Ga2SeS [P3m1], P3m1 order with 0% unlike pairs by PBE+D3(BJ) => average volume per atom 23.1 Å³ per atom
hexagonal Ga9Co2Sr [P6/mmm, hexagonal] by DFT-PBE => maximum atom-resolved spin moment 0.000 μB
Sr2ScNbO6 [P4/mmm] by DFT-PBE => formation energy per atom -3.07 eV per atom
wurtzite GaN [P63mc], +1.5% uniaxial strain along [11-20] by GFN1-xTB (tight binding) => strain energy 1.320 meV/atom, uniaxial stress σ (positive in tension) 2.169 GPa
hexagonal ordered Sn0.25Ge0.75Cl2 [P-6m2, hexagonal] by rev-vdW-DF2 => formation energy per atom -0.83 eV per atom
trigonal CSi5 [P3m1, trigonal] by GFN1-xTB (tight binding) => elastic stiffness constant C44 45.30 GPa
rhombohedral CdCsAs3O6 [R3, rhombohedral] by DFT (r2SCAN) => average volume per atom 20.1 Å³ per atom
SnSSe, sheet by DFT (LDA) => ionization energy 6.29 eV
NaBiO3 [R3c] by DFT (LDA) => average electron effective mass 0.51 m_0
orthorhombic digallium tetrachloride [Pnna, orthorhombic], under biaxial strain of +3% in the (001) plane by DFT-PBEsol (remark: doubtful) => average electron effective mass 1.31 m_0
SnVS2Se2, 2D slab by DFT-PBE => net magnetic moment μ 0.16 μB/atom
Mn2P2S3Se3 [R3] by hybrid DFT (HSE06) => computed minimum direct band gap 2.591 eV, maximum atom-resolved spin moment 4.475 μB [expt.: MnPS1.5Se1.5 (alloy, layered rhombohedral, MnPSe3 type, R-3): ordered moment = 4.37 μB (for Mn, 15 K, neutron magnetic PDF)]
orthorhombic Al5InSb2As4 [Pmm2, orthorhombic] by PBE0@PBE => computed energy band gap 1.88 eV
platinum(IV) selenide, 2D slab, +2.4% in-plane uniaxial strain perpendicular to the shortest lattice vector, other dimensions fixed by DFT-PBEsol => directional harmonic mean hole mass ⟨1/mh*⟩⁻¹ 0.668 m_0, strain energy 5.198 meV/atom, 2D uniaxial stress σ (positive in tension) 1.774 N/m
rhombohedral AlGa2ScO6 [R3, rhombohedral], under biaxial strain of -2% in the (0001) plane by DFT-PBEsol => strain energy 12.02 meV/atom, direction-averaged in-plane stress σip (positive for tension) -9.648 GPa
cubic barium monosulfide [F-43m, cubic] by DFT (LDA) => static dielectric constant ε0 6.5 [expt.: BaS (Fm-3m): static permittivity = 11.3]